{"formula": "CoCu2", "sg": "No. 225", "xc": "DFT-LDA", "density of states N(E) averaged over approximately EF ± 0.2 eV [states/eV per atom]": 1.799, "mean Fermi speed [10⁵ m/s]": 1.421, "near-EF spin polarization [%]": -74.78, "maximum spin magnetic moment on a single atom [μ_B]": 1.239}
{"formula": "SrPbRu2O6", "sg": "Pmma", "case": "Pmma order with 33% unlike pairs", "xc": "r2SCAN+rVV10", "remark": "doubtful: it includes the strain energy of another functional's geometry", "enthalpy of formation [eV/atom]": -1.64}
{"formula": "HfPtS4", "sg": "P2/m", "case": "+2.4% biaxial strain in the (100) plane", "xc": "DFT-LDA", "calculated energy gap [eV]": 0.40}
{"formula": "tellurium-I", "xc": "r2SCAN+D3(BJ)", "calculated minimum direct energy gap [eV]": 0.318, "experiment": "band gap = 0.33 eV (298 K)"}
{"formula": "AuInCr4S8", "sg": "No. 216", "xc": "MACE-MPA-0 (machine-learned potential)", "volume per atom [A^3/atom]": 19.4}
{"formula": "Tl2SbBi", "sg": "P4/mmm", "case": "on the lattice of In2SbBi", "xc": "DFT-LDA", "remark": "doubtful", "density of states N(E) averaged over approximately EF ± 0.2 eV [states/eV per atom]": 0.485, "mean Fermi speed [10⁵ m/s]": 5.551}
{"formula": "TaGa2", "sg": "P6/mmm", "xc": "DFT (PBEsol)", "density of states N(E) averaged over approximately EF ± 0.2 eV [states/eV per atom]": 0.529, "mean Fermi speed [10⁵ m/s]": 4.462}
{"formula": "LiAgB2Si2", "sg": "No. 164", "xc": "WC", "calculated energy gap [eV]": 0.00}
{"formula": "Cu2ScAlO4", "sg": "No. 164", "xc": "MACE-MPA-0 (machine-learned potential)", "single-crystal elastic constant C44 [GPa]": 25.58, "polycrystalline Poisson's ratio ν (Hill average)": 0.337, "polycrystalline longitudinal elastic wave velocity vl [km/s]": 6.587, "aggregate shear-wave velocity VS [km/s]": 3.263, "Debye temperature derived from elastic moduli [K]": 479.6}
{"formula": "Tl3AsSe3", "sg": "R3m", "case": "+2% biaxial strain in the (10-10) plane", "xc": "DFT (PBE)", "volume per atom [A^3/atom]": 31.9, "experiment": "unstrained Tl3AsSe3 (R3m): volume = 28.50 Å³/atom (diffraction)"}
{"formula": "fluorite-type niobium dihydride", "sg": "No. 225", "xc": "PET-OMat-S (machine-learned potential)", "incompressibility [GPa]": 193}
{"formula": "Hg2BiI", "sg": "No. 156", "xc": "DFT (PBE)", "density of states N(E) averaged over approximately EF ± 0.2 eV [states/eV per atom]": 0.429, "mean Fermi speed [10⁵ m/s]": 6.147}
{"formula": "lead(II) zirconate (PbZrO3)", "sg": "No. 99", "xc": "rVV10", "remark": "doubtful", "ρ [g/cc]": 7.644, "unit-cell edge length c [Å]": 4.301, "experiment": "PbZrO3 (Pbam): density = 8.3 g/cm³"}
{"formula": "Cu", "sg": "Fm-3m", "xc": "DFT (PBEsol)", "ρ [g/cc]": 9.367, "average nearest-neighbour interatomic distance [Å]": 2.516, "cell parameter a [Å]": 3.558, "avg. NN distance at the Cu site (12 neighbors) [Å]": 2.516, "experiment": "density = 8.96 g/cm³ (cubic, 298 K), a = 3.615 Å (polycrystal, electropolished, commercial-purity copper M1, X-ray diffraction)"}
{"formula": "ZrMoS5", "sg": "Pm", "xc": "r2SCAN meta-GGA", "remark": "doubtful: the cell's symmetry or starting geometry may have kept it from a lower structure", "density of states N(E) averaged over approximately EF ± 0.2 eV [states/eV per atom]": 0.315}
{"formula": "eta2-AlCu", "sg": "C2/m", "case": "started as C2/m", "xc": "r2SCAN meta-GGA", "volume per atom [A^3/atom]": 13.7, "experiment": "volume = 14.03 Å³/atom (diffraction)"}
{"formula": "Sn2PbSi", "sg": "No. 25", "case": "+1.5% biaxial strain in (001), no Poisson relaxation", "xc": "LDA (VWN)", "calculated energy gap [eV]": 0.00}
{"formula": "zinc manganese oxide (ZnMn2O4)", "sg": "No. 74", "case": "(001) in-plane biaxial strain of -0.5%", "xc": "PET-OMat-S (machine-learned potential)", "volume per atom [A^3/atom]": 11.3, "experiment": "unstrained ZnMn2O4 (I41/amd): volume = 10.80 Å³/atom (diffraction)"}
{"formula": "Li4Co3Sn5O16", "sg": "No. 8", "xc": "PBE+U", "net magnetic moment μ [μB per atom]": 0.11}
{"formula": "NbWMo2S8", "sg": "No. 187", "xc": "rVV10", "incompressibility [GPa]": 57}
{"formula": "scandium orthotantalate (ScTaO4)", "sg": "No. 4", "xc": "MACE-MPA-0 (machine-learned potential)", "G_VRH [GPa]": 93.42, "Young's modulus (Voigt–Reuss–Hill average) [GPa]": 243.1, "polycrystalline Poisson's ratio ν (Hill average)": 0.301, "polycrystalline longitudinal elastic wave velocity vl [km/s]": 6.765, "aggregate shear-wave velocity VS [km/s]": 3.611, "Debye temperature derived from elastic moduli [K]": 536.8}
{"formula": "InCuSn2", "sg": "No. 51", "xc": "SevenNet-l3i5 (machine-learned potential)", "min. optical phonon freq. at Γ (imag. as negative) [cm-1]": -32.58}
{"formula": "Co2OS", "sg": "No. 187", "case": "under 10 GPa pressure", "xc": "DFT (PBEsol)", "ΔV/V0 [%]": -4.041}
{"formula": "PtSb", "sg": "No. 225", "xc": "LAK", "enthalpy of formation [eV/atom]": -0.30, "experiment": "PtSb (P63/mmc): formation enthalpy = -105 kJ/mol (298.15 K, direct synthesis calorimetry)"}
{"formula": "PtPdNiSi6", "sg": "No. 44", "xc": "WC", "density of states N(E) averaged over approximately EF ± 0.2 eV [states/eV per atom]": 0.290}
{"formula": "caesium lead chloride (CsPbCl3)", "sg": "No. 140", "xc": "PBE+D3", "energy relative to the Pm-3m phase [meV/atom]": -1.88}
{"formula": "HfTaC2", "sg": "No. 12", "case": "P4/mmm ordered phase", "xc": "rSCAN", "calculated energy gap [eV]": 0.00}
{"formula": "spinel zinc chromite", "case": "(001) in-plane biaxial strain of -2.4%", "xc": "r2SCANh", "remark": "not the ground state", "calculated energy gap [eV]": 3.42}
{"formula": "W2SSe3", "sg": "No. 164", "case": "P-3m1-ordered, unlike-pair fraction 20%", "xc": "rev-vdW-DF2", "energy per atom referenced to the P3m1 atomic arrangement [meV/atom]": 1.028}
{"formula": "MgHgZn2Te4", "sg": "No. 115", "case": "-2.25% [100] uniaxial strain", "xc": "r2SCAN meta-GGA", "min. optical phonon freq. at Γ (imag. as negative) [cm-1]": 25.39}
{"formula": "Hg3Zn5S8", "sg": "No. 156", "xc": "DFT (PBE)", "hole effective mass (harmonic mean over directions) [m_e]": 0.315}
{"formula": "PSN (Pb2ScNbO6)", "sg": "No. 123", "xc": "r2SCAN meta-GGA", "cell parameter a [Å]": 4.062, "unit-cell edge length c [Å]": 8.171, "ρ [g/cc]": 7.982, "average nearest-neighbour interatomic distance [Å]": 2.145}